DFT results

When Fe5Co6Pt2Cu (space group P4mm, No. 99) is calculated with PET-OMat-S (machine-learned potential), the lowest optical phonon at the zone centre (negative if imaginary) is 47.28 cm⁻¹. When ordered Tl2CTe0.5Se0.25S0.25 (space group R3m, No. 160) (under biaxial strain of +2% in the (11-20) plane) is calculated with HSE (remark: doubtful: it includes the strain energy of another functional's geometry), the energy relative to the unstrained cell is -19.68 meV/atom. When LiBiPb2O6 (space group P4/mmm, No. 123) (keeping the LiBiHf2O6 lattice) is calculated with HSE, the computed band gap is 0.9 eV. We ran MACE-MPA-0 (machine-learned potential) on TaTiN2 (space group P-6, No. 174) and found that its elastic constant C44 is 99.94 GPa. When ordered BaZr0.5Ti0.5O3 (space group P4/mmm, No. 123) is calculated with GGA-PBE (remark: doubtful: it includes the strain energy of another functional's geometry), the formation energy is -3.2 eV/atom. We ran rev-vdW-DF2 on ordered W0.5Mo0.5Te2 (space group Cc, No. 9) and found that its density is 8.549 g/cm³, its mean distance to the nearest neighbour is 2.732 Å, its lattice constant a is 14.71 Å, its lattice constant b is 7.083 Å, its lattice constant c is 6.135 Å and its β of the conventional cell is 106.1 °. When Al6C5 (space group C2/m, No. 12) is calculated with PBEsol+SOC (remark: doubtful: it includes the strain energy of another functional's geometry), the formation energy is 0.2 eV/atom. We ran GGA-PBEsol on HfTi2NbO8 (space group Imm2) and found that its computed band gap is 0.0 eV. When Ni5AuSn2 (space group Amm2, No. 38) is calculated with GGA-PBE (remark: doubtful: it includes the strain energy of another functional's geometry), the formation energy is 0.0 eV/atom. We ran GGA-PBEsol on zircon-type ScPO4 (space group I41/amd) (+0.75% uniaxial strain along [110]) (remark: without LO-TO splitting) and found that its highest zone-center phonon is 1053 cm-1. When ScAl3O6 (space group Cm, No. 8) is calculated with LDA (remark: doubtful: it includes the strain energy of another functional's geometry), the formation energy is -3.4 eV/atom. When ordered MgS0.5Se0.5 (space group P-4m2, No. 115) (+1.6% uniaxial deformation along [001], cell otherwise fixed) is calculated with GGA-PBEsol (remark: without LO-TO splitting), the highest zone-center phonon is 324 cm-1. We ran GGA-PBEsol on lead (space group Fm-3m, No. 225) and found that its density of states within about 0.2 eV of the Fermi level is 0.491 states/eV per atom and its mean Fermi velocity is 14.29 10⁵ m/s. We ran r²SCAN on Hf5Ga3 (space group P63/mcm) (+2.4% biaxial strain in the (0001) plane, other dimensions held) and found that its density of states within about 0.4 eV of the Fermi level is 0.664 states/eV per atom, its energy relative to the unstrained cell is 22.36 meV/atom and its mean in-plane stress, positive in tension is 7.346 GPa. When Mg3ZnO4 (space group R-3m) (-2.25% biaxial strain in the (10-10) plane) is calculated with PET-OMat-S+D3(BJ) (machine-learned potential), the volume is 9 Å³/atom. We ran GGA-PBE on a two-dimensional (2D) nanosheet of ordered H2Mg0.5Cd0.5O2 and found that its electron effective mass is 0.51 m_e. When AuMnSb (space group P4/nmm, No. 129) is calculated with GGA-PBEsol, the formation energy is 0.1 eV/atom. When wurtzite LiBr (space group P63mc) is calculated with GGA-PBEsol, the static dielectric constant is 5. Measurements on LiBr (Fm-3m) find a static permittivity of 13.25 (tabulated). When diniobium carbide (space group P-3m1, No. 164) (under biaxial strain of +0.5% in the (0001) plane) is calculated with MACE-MPA-0 (machine-learned potential), the lowest optical phonon at the zone centre (negative if imaginary) is 151.5 cm⁻¹. When ordered CdS0.25Se0.5Te0.25 (space group P3m1, No. 156) is calculated with r²SCAN, the computed band gap is 0.5 eV. When cubic zirconia (space group Fm-3m, No. 225) is calculated with WC, the volume is 11 Å³/atom. As measured, it has a volume of 10.99 Å³/atom (diffraction). When cubic barium zirconate (space group Pm-3m, No. 221) (uniaxially strained by +0.8% along [111]) is calculated with PW91, the computed smallest direct gap is 3.380 eV. Experiment gives unstrained BaZrO3 (cubic perovskite, Pm-3m) a smallest direct gap of 4.86 eV (UV-visible transmittance). We ran GGA-PBE on CrW (space group Cmmm, No. 65) and found that its volume is 14 Å³/atom. We ran GGA-PBE on Si6C (space group R3m, No. 160) (uniaxially strained by -2.25% along [11-20]) and found that its density of states within about 0.4 eV of the Fermi level is 0.104 states/eV per atom. When a two-dimensional (2D) nanosheet of MnFeTe2 (uniaxially strained in-plane by -1%, normal to a shortest lattice vector) is calculated with GGA-PBEsol, the density of states within about 0.2 eV of the Fermi level is 0.613 states/eV per atom, the spin polarisation near the Fermi level is 51.25 %, the largest spin moment on one atom is 2.082 μB, the energy relative to the unstrained cell is 0.085 meV/atom and the uniaxial stress, positive in tension is -0.050 N/m. When Cu3Al5 (space group Pmm2, No. 25) (uniaxially strained by -2.25% along [001]) is calculated with GGA-PBE, the lattice constant a is 3.801 Å, the lattice constant b is 5.701 Å, the lattice constant c is 5.312 Å, the density is 4.696 g/cm³, the mean distance to the nearest neighbour is 2.613 Å and the shortest distance from Cu to its first shell of neighbours is 2.580 Å. We ran GGA-PBE on Au9Ag2CuIn3 (space group P3m1, No. 156) (at 4 GPa) and found that its change in volume is -3.900 %. We ran PET-OMAD-S (machine-learned potential) on VGe2Sb (space group R3m, No. 160) (under biaxial strain of +1.6% in the (0001) plane) and found that its volume is 19 Å³/atom. When InBa2NbO6 (space group P4/mmm, No. 123) (at 1.5 GPa) is calculated with PBE0, the computed smallest direct gap is 3.476 eV. We ran MACE-MPA-0 (machine-learned potential) on ordered Rb0.5Li0.5F (space group C2/c, No. 15) (+2.4% uniaxial deformation along [100], cell otherwise fixed) and found that its energy relative to the unstrained cell is 1.615 meV/atom and its uniaxial stress, positive in tension is 1.250 GPa. We ran LDA on Sc2Ge3Te6 (space group R3m, No. 160) (under biaxial strain of +1% in the (0001) plane) and found that its volume is 27 Å³/atom. When YSc2In2N5 (space group R3m) is calculated with optB88-vdW, the computed band gap is 1.3 eV.